DFT results

- CdSc2O4 (Fd-3m): MACE-MPA-0+D3(BJ) (machine-learned potential) lowest zone-center optical phonon frequency (negative if imaginary) 117.9 cm⁻¹
- CdCl₂ (cadmium chloride) (R3̄m): PBE0@PBE calculated minimum direct energy gap 5.724 eV [observed: band gap 6.4 eV (single crystal, near-normal-incidence reflectance)]
- W3Re (R-3m), on the lattice of W3Mn: DFT-LDA near-Fermi-level density of states (DOS, window half-width ≈ 0.2 eV) 0.679 states/eV per atom, average Fermi velocity 7.172 10⁵ m/s
- InAlGa₂As₃Sb (Pmm2), under biaxial strain of -3% in the (010) plane: DFT (PBEsol) distance from aluminum to the furthest atom in its first coordination sphere 2.451 Å, out-of-plane strain normal to (010) 2.199 %
- CuInSnO₄ (copper indium tin oxide) (Pmc2₁): SevenNet-l3i5 (machine-learned potential) lowest zone-center optical phonon frequency (negative if imaginary) -81.68 cm⁻¹
- GaAlO₃ (gallium aluminum oxide) (R3̄): PW91 (remark: doubtful: it includes the strain energy of another functional's geometry) formation energy per atom -2.44 eV/atom
- HfZrS₄ (hafnium zirconium sulfide), nanosheet, in-plane uniaxial ε = +2%, ⊥ shortest lattice translation: GLLB-SC (remark: doubtful) electron effective mass m* 0.51 m₀
- wurtzite MgTe, under biaxial strain of +1% in the (0001) plane: PET-OMat-S (machine-learned potential) strain energy 1.310 meV per atom, mean in-plane stress σ∥ (positive = tensile) 0.605 GPa
- CoZnAsBr (R3m), -1.2% biaxial strain in the (0001) plane: DFT (PBEsol) out-of-plane strain normal to (0001) 0.695 %
- diamond (C), under 1.5 GPa: Tersoff (force field) V/N 5.6 Å³/atom [observed: C (Fd-3m) at ambient pressure: volume 5.67 Å³/atom (323 K, diffraction)]
- Sn5SeTe4 (I4/mmm): rev-vdW-DF2 formation energy per atom -0.36 eV/atom
- NaLiC₂ (sodium lithium carbide) (Imm2), under biaxial strain of +3% in the (010) plane: PET-OMAD-S (machine-learned potential) (remark: without LO-TO splitting) highest phonon wavenumber at q = 0 (without LO–TO splitting) 1870 cm⁻¹
- BiSbSe₃ (R3m): PBE+D3(BJ) G_VRH 25.29 GPa, VRH Young's modulus 62.76 GPa, elastic stiffness coefficient c11 89.92 GPa, elastic stiffness coefficient c12 24.62 GPa, elastic stiffness coefficient c13 25.58 GPa, elastic stiffness coefficient c33 47.59 GPa
- BaSrZr₂O₆ (barium strontium zirconium oxide) (Pmm2), ε_[010] = -1.5%, uniaxial: DFT (PBEsol) electron effective mass m* 0.77 m₀
- CrCoTe₂ (chromium cobalt telluride) (P3̄m1): DFT (PBEsol) V/N 19.1 Å³/atom
- alpha-B: DFT (PBEsol) (remark: without LO-TO splitting) highest phonon wavenumber at q = 0 (without LO–TO splitting) 1183 cm⁻¹
- CoPdSi₂ (cobalt palladium silicide) (P2₁), under biaxial strain of -0.5% in the (001) plane: DFT (PBE) V/N 12.5 Å³/atom
- TlCu₂Br₃ (thallium copper bromide) (Cmcm): AM05 (remark: doubtful) electron effective mass m* 0.31 m₀
- intermetallic LiIn₂ (P3̄m1): PBE+D3 calculated band gap 0.00 eV
- Ag5Cl3I2 (Immm): HSE06@PBE calculated band gap 1.92 eV
- Ag4CuNiIn2 (Pmm2): r2SCAN meta-GGA V/N 16.6 Å³/atom
- GeGa₂Te₄ (R3̄m): rev-vdW-DF2 cell length a 4.092 Å, cell parameter along the c axis 39.38 Å, density 6.301 g/cc, average nearest-neighbor distance 2.815 Å
- YPt₃B (yttrium platinum boride) (R3̄m): PET-OMat-S (machine-learned potential) incompressibility 174 GPa [observed: YPt3B (P4mm): bulk modulus 185 GPa (synchrotron powder XRD in a diamond anvil cell with He)]
- NaAgSe (sodium silver selenide) (P4/nmm): DFT (PBEsol) density 5.485 g/cc, average nearest-neighbor distance 2.827 Å, cell length a 4.200 Å, cell parameter along the c axis 7.201 Å, average nearest-neighbor distance at the 4-coordinate Ag site 2.755 Å
- Pb2F3Cl (R3m): DFT (PBEsol) electron effective mass m* 0.81 m₀
- CrO₃ (chromium oxide) (Ama2), under biaxial strain of -3.6% in the (001) plane: HSE06 hybrid DFT calculated band gap 3.27 eV [observed: unstrained CrO3 (Ama2): band gap 2.0 eV]
- Nb₂S₃Se (P3̄m1): r2SCAN meta-GGA (remark: doubtful: it includes the strain energy of another functional's geometry) energy relative to the P6̄m2 ordering with 15% unlike pairs -4.718 meV per atom
- NbTaAgLiO₆ (R3), +2% axial strain along [11̄00] at fixed cross-section: HSE06@PBE calculated band gap 4.03 eV
- SrSe2 (I4/mcm), on the lattice of SrS2: WC G_VRH 37.66 GPa, VRH Young's modulus 99.26 GPa, elastic stiffness coefficient c11 134.5 GPa, elastic stiffness coefficient c12 95.47 GPa, elastic stiffness coefficient c13 62.58 GPa
- Ta₄MoC₅ (tantalum molybdenum carbide) (R3̄m): SevenNet-l3i5 (machine-learned potential) V/N 11.1 Å³/atom
- GeSi7 (Cm), at 1.5 GPa: GFN1-xTB (tight binding) (remark: without LO-TO splitting) highest phonon wavenumber at q = 0 (without LO–TO splitting) 456 cm⁻¹
- Ge₅SiP₆, nanosheet, +4.8% equibiaxial in-plane strain: PET-OMAD-S (machine-learned potential) strain energy 38.60 meV per atom, mean in-plane 2D stress (positive = tensile) 3.700 N/m